Computed values

Experiment gives FeSi (Pm-3m) a bulk modulus of 225 GPa (powder, experimental equation of state to 67 GPa). Within DFT (r2SCAN), cubic FeSi (#221) is found to have a K0 of 273 GPa.
CuBe3AlO5 (R3m) was studied in DFT (r2SCAN), where its shear modulus G equals 126 GPa and its elastic modulus equals 314 GPa.
The (100) surface of orthorhombic MgSiN2 (Pna21) was studied in DFT (r2SCAN) (remark: on (100), C next to Mg, H to N), where its E_ads(dissociated CH₄, adjacent fragments, r2SCAN) equals -0.53 eV.
Within DFT (r2SCAN), monoclinic Fe₅Pd₃(111̄) surface (#12) is found to have a surface energy of 1.87 J/m^2.